Computed values

MACE-MPA-0 (machine-learned potential) run on MnAuAl4 (I422), +0.75% uniaxial strain along [001] finished: cell volume per atom = 16.2 Å³/atom
PBEsol run on orthorhombic WMo2 (Fmmm), uniaxial strain ∥ [001]: +2% finished: cell volume per atom = 15.6 Å³/atom
r2SCAN run on tetragonal TiTaNbC3 (I4mm) finished: cell volume per atom = 11.0 Å³/atom
optB88-vdW run on C15 ZrZn2 (Fd-3m) finished: cell volume per atom = 16.8 Å³/atom; vs observed: volume = 16.86 Å³/atom (diffraction)
PBEsol run on 4H-SiC, +1% (11-20) biaxial strain finished: cell volume per atom = 10.5 Å³/atom; vs observed: unstrained SiC (24-layer polytype, R3m): volume = 10.37 Å³/atom (diffraction)
vdW-DF-cx run on 2H-GaSb, at p = 2 GPa finished: cell volume per atom = 28.4 Å³/atom
SevenNet-0 (machine-learned potential) run on orthorhombic AuAg2In3 (Amm2), uniaxial strain ∥ [100]: -1% finished: cell volume per atom = 21.5 Å³/atom
PBE+D3(BJ) run on SbNbP2Cl2 (P-6m2) finished: cell volume per atom = 23.7 Å³/atom
rigid-ion Morse (force field) run on tetragonal ordered Ba0.5Sr0.5TiO3 (P4/mmm) finished: cell volume per atom = 12.4 Å³/atom
PBE+D4 run on orthorhombic ordered Ga0.5Al0.5As0.25P0.75 (Fmm2), uniaxial strain ∥ [010]: +1% finished: cell volume per atom = 20.9 Å³/atom
LDA run on orthorhombic AlB7As8 (Imm2) finished: cell volume per atom = 18.6 Å³/atom
PW91 run on cubic Ba2AsTaO6 (Fm-3m) finished: cell volume per atom = 14.7 Å³/atom
SevenNet-0 (machine-learned potential) run on monoclinic LaCuS2 (P21/c), uniaxial strain ∥ [010]: +1% finished: cell volume per atom = 20.9 Å³/atom; vs observed: unstrained LaCuS2 (P21/c): volume = 20.70 Å³/atom (diffraction)
r2SCAN run on δ-TaN finished: cell volume per atom = 10.7 Å³/atom; vs observed: TaN (P6/mmm): volume = 11.31 Å³/atom (diffraction)
r2SCAN run on trigonal Co2NiSi6 (P-3m1) finished: cell volume per atom = 12.6 Å³/atom
GFN1-xTB (tight binding) run on rhombohedral CoNiSi4 (R-3m), -2.4% (11-20) biaxial strain finished: cell volume per atom = 13.9 Å³/atom
PBE run on trigonal GaAlNP (P3m1), -2% (0001) biaxial strain finished: cell volume per atom = 15.3 Å³/atom
r2SCAN run on Pt2Mo-type VNi2 (Immm), -0.5% (100) biaxial strain finished: cell volume per atom = 11.1 Å³/atom; vs observed: unstrained VNi2 (Immm): volume = 11.57 Å³/atom (diffraction)
r2SCAN run on Zr2CSn MAX phase finished: cell volume per atom = 18.1 Å³/atom
PBE+D3(BJ) run on trigonal ordered TiS0.25Se1.5Te0.25 (P3m1) finished: cell volume per atom = 20.8 Å³/atom
r2SCAN run on cubic CO2 (Fm-3m) finished: cell volume per atom = 7.4 Å³/atom; vs observed: CO2 (Pa-3): volume = 14.82 Å³/atom (150 K, diffraction)
PBE+D3(BJ) run on rhombohedral Sb2Te3 (R-3m), uniaxial strain ∥ [11-20]: +0.75% finished: cell volume per atom = 31.5 Å³/atom; vs observed: unstrained Sb2Te3 (R-3m): volume = 31.24 Å³/atom (diffraction)
LDA run on rhombohedral ordered Ga0.5Al0.5P (R3m), -2.25% (11-20) biaxial strain finished: cell volume per atom = 19.3 Å³/atom
MACE-MPA-0 (machine-learned potential) run on SrAl2ZrO6 (R32) finished: cell volume per atom = 10.5 Å³/atom
TPSS run on Ba2GaTaO6 (P4/mmm) finished: cell volume per atom = 13.4 Å³/atom
GFN1-xTB (tight binding) run on rhombohedral In7PAs6 (R3), +3% (11-20) biaxial strain finished: cell volume per atom = 28.6 Å³/atom
PBEsol run on WTa2 (Fmmm) finished: cell volume per atom = 16.9 Å³/atom
CHGNet 0.3.0 (machine-learned potential) run on Sr2FeCuO6 (Fm-3m), +1.2% uniaxial strain along [111] finished: cell volume per atom = 11.9 Å³/atom
PBE run on rhombohedral CoNi3Si4 (R3), +1% (0001) biaxial strain finished: cell volume per atom = 11.4 Å³/atom
r2SCAN run on monoclinic MgCd2Zn3O6 (Cm), +3.6% (100) biaxial strain finished: cell volume per atom = 13.6 Å³/atom
PBE run on monoclinic Ti2ZrMoSi4 (Pm), uniaxial strain ∥ [001]: -1% finished: cell volume per atom = 15.3 Å³/atom
PET-OMAD-S (machine-learned potential) run on trigonal CaMg2Sb2 (P-3m1) finished: cell volume per atom = 27.7 Å³/atom; vs observed: volume = 28.51 Å³/atom (diffraction)